Computed values

Q: What does r2SCAN give for Be6NiCo2 in P-62m?
A: The formation energy from the elements is -0.1 eV per atom.

Task: estimate the HSE06 result for InCdPS in Pmn2_1.
Answer: computed minimum direct energy gap 1.51 eV, computed energy gap including spin-orbit interaction 1.51 eV, density 4.71 g/cm^3 and decomposition energy (negative if stable) 16 meV atom⁻¹

Task: estimate the r2SCAN result for the (0001) surface of Mg3Al4N6 in P-3m1.
Answer: specific surface energy 0.7 J m⁻²

As measured, ScSe (Fm-3m) has a volume of 20.09 Å³/atom (diffraction).
Q: What does r2SCAN give for ScSe in P63/mmc?
A: The volume per atom is 20 Å^3/atom.

Q: What does r2SCAN give for HfMnCo4Al2 in P4/mmm?
A: The density is 8.73 g/cm^3, the decomposition energy (negative if stable) is 22 meV atom⁻¹, the cohesive energy E_c is 4.90 eV per atom and the DOS at the Fermi level is 0.27 per eV per atom.

Q: What does r2SCAN+U give for Mn3Sr4O10 in Cmce?
A: The net magnetic moment μ is 0.0 μ_B/atom.

Q: What does HSE06 give for Re2IrB6 in Pmmn?
A: The computed VBM–CBM gap is 0.0 eV.

Q: What does r2SCAN give for Sn2Cu3Pd3 in P-6m2?
A: The net magnetic moment μ is 0.0 μ_B/atom.

Task: estimate the Boltzmann equation in r2SCAN+rVV10 result for TaAg3Te4 in P-43m (temperature: 300).
Answer: directionally averaged lattice thermal conductivity κ_L at 300 K from the r2SCAN phonon BTE 2.22 W m⁻¹ K⁻¹, 300 K lattice thermal conductivity (LTC) in the lowest-κ direction from r2SCAN Boltzmann transport calculations 2.22 W m⁻¹ K⁻¹, ratio of largest to smallest principal lattice thermal conductivity at 300 K from the phonon Boltzmann equation at the r²SCAN level 1.00, average relative linewidth ⟨Γ/ω⟩ at 300 K from the r2SCAN phonon Boltzmann equation 2.16 % and r2SCAN BTE coherent share of κ_lat at 300 K 2.32 %

Task: estimate the AMSET without the carriers' screening of phonons (r2SCAN's bands fitted to HSE06's, with spin-orbit coupling) result for TlBiS4 in Pcca (temperature: 900, bands: hse06, carriers: electrons, doping: 19).
Answer: S (AMSET, n_e = 10¹⁹ cm⁻³, T = 900 K) -356 μV/K, maximum n-type power factor at 900 K (AMSET) 7.3 μW/(cm K²), maximum n-type power factor along the best axis at 900 K (AMSET) 8.6 μW/(cm K²), n-type power factor anisotropy at 900 K (AMSET, best-axis peak over worst-axis value at the same doping) 1.4 and maximum n-type thermoelectric figure of merit at 900 K for an assumed κ_L 0.54

Task: estimate the r2SCAN+rVV10 result for SnIn2CdP4 in I-4 (temperature: 300).
Answer: maximum directional lattice thermal conductivity at 300 K from the Boltzmann transport equation with r2SCAN 25.65 W m⁻¹ K⁻¹, isotopically pure average lattice thermal conductivity at 300 K (r2SCAN, BTE) 26.25 W m⁻¹ K⁻¹, 4ph scattering rate Γ_4ph normalised by the total rate for heat-carrying modes at 300 K (BTE with r2SCAN force constants) 20.2 %, cutoff MFP giving half of the total lattice thermal conductivity at 300 K by the BTE with the r2SCAN meta-GGA 386.4 nm, κ_L along a at 300 K (BTE, r2SCAN) 25.65 W m⁻¹ K⁻¹ and component of the lattice thermal conductivity tensor along b at 300 K (DFT-r2SCAN, BTE) 25.65 W m⁻¹ K⁻¹

Q: What does Eliashberg theory (on r2SCAN's linear response, with PBEsol's spin-orbit correction) give for Nb4HfC4N in I4/mmm (spin-orbit: if heavy)?
A: The superconducting critical temperature T_c (isotropic Migdal–Eliashberg, r2SCAN, with any spin–orbit coupling correction) is 21.5 K, the r2SCAN superconducting critical temperature from the anisotropic Eliashberg equations with any spin–orbit coupling (SOC) correction applied is 22.4 K, the electron-phonon coupling strength is 1.21, the ω_log is 23.6 meV, the r2SCAN electronic specific heat coefficient γ, including any spin-orbit correction is 20.83 mJ/(mol K²) and the intrinsic London penetration depth from r²SCAN, with any correction for spin-orbit coupling is 45 nm.

In the lab, MoB2 (phase not stated) shows a density of 7.78 g/cm³ (X-ray density).
Q: What does PBEsol give for MoB2 in R-3m?
A: The density is 7.32 g/cm^3, the decomposition energy (negative if stable) is 50 meV atom⁻¹ and the DOS at the Fermi level is 0.28 per eV per atom.

Task: estimate the HSE06 result for CdPrRbS3 in Cmcm (remark: 4f levels left out).
Answer: computed minimum direct energy gap 3.44 eV

Task: estimate the r2SCAN+rVV10 result for the (10-11) surface of CsK8Br in P3m1.
Answer: specific surface energy 0.1 J m⁻²

Q: What does HSE06 give for AlCO3F in P-6?
A: The computed minimum direct energy gap is 8.50 eV.

Q: What does r2SCAN give for KSrTiTaO6 in F-43m?
A: The volume per atom is 12 Å^3/atom.

Q: What does HSE06 give for CdCu2GeTe2S2 in C2?
A: The computed VBM–CBM gap is 1.0 eV.

Q: What does r2SCAN give for Ga6Zn5O14 in P-1?
A: The volume per atom is 10 Å^3/atom.

Task: estimate the r2SCAN+rVV10 result for KGaAl2SnP4 in P3m1.
Answer: net magnetic moment μ 0.0 μ_B/atom

Task: estimate the DD-r2SCANH with spin-orbit coupling result for SnBrF in P2_12_12_1.
Answer: offset of the lowest direct gap above the band gap computed with DD-r²SCANH 0.06 eV

Q: What does r2SCAN give for the (102) surface of LaNi2P2 in I4/mmm (no spin)?
A: The work function Φ is 4.0 eV.

Q: What does r2SCAN+U with independent particles and r2SCAN+U's gap, at long wavelengths give for Mo2La5O12 in C2?
A: The IPA birefringence Δn(0) in the static limit is 0.161 and the static refractive index in the independent-particle approximation is 2.19.

Task: estimate the PBEsol result for InNb6Sb in Pm-3.
Answer: K_0 175 GPa

Task: estimate the r2SCAN+U, with HSE06's ε∞ result for TaFe2O5 in P-1.
Answer: ε_s 47

Task: estimate the r2SCAN+rVV10 result for Ga2ZnCuBa8N8 (31-4) in C2/m.
Answer: ionisation energy 2.4 eV

Q: What does HSE06 give for TaBe2BO6 in Ibam?
A: The computed minimum direct energy gap is 4.94 eV.

Task: estimate the r2SCAN result for Re2MoW6O24F3 in C2/m.
Answer: difference in reflectivity between polarization directions at a wavelength of 555 nm 16 points

Task: estimate the Boltzmann equation in PET-MAD, on a structure that the potential relaxed and DFT didn't result for ThAsH in I41md (temperature: 300).
Answer: MLIP-BTE fraction of phonon thermal conductivity arising from intermode tunneling at 300 K 0.59 %, 4-phonon scattering normalised by total scattering for heat-transporting modes at 300 K (phonon Boltzmann equation, MLFF) 5.8 %, mean free path above which phonons carry half of the heat at 300 K (Boltzmann transport, machine-learned potential) 67.3 nm, BTE-calculated a-axis lattice thermal conductivity κ_L at T = 300 K using a machine learning potential (MLP) 13.87 W m⁻¹ K⁻¹, lattice thermal conductivity along the b axis at 300 K from the Boltzmann transport equation with a machine-learning potential 13.87 W m⁻¹ K⁻¹ and lattice thermal conductivity along the c axis at 300 K (BTE, MLIP) 10.70 W m⁻¹ K⁻¹

Task: estimate the r2SCAN result for Re2Cr3C4 (0001) in R3m (no spin).
Answer: specific surface energy 3.1 J m⁻²

Q: What does r2SCAN give for Ti3Sc2O9 in Cmcm?
A: The formation energy from the elements is -3.5 eV per atom.

Q: What does r2SCAN+U give for Pt3MnO4 in Pm-3n?
A: The density is 12.21 g/cm^3, the decomposition energy (negative if stable) is 193 meV atom⁻¹ and the DOS at the Fermi level is 0.13 per eV per atom.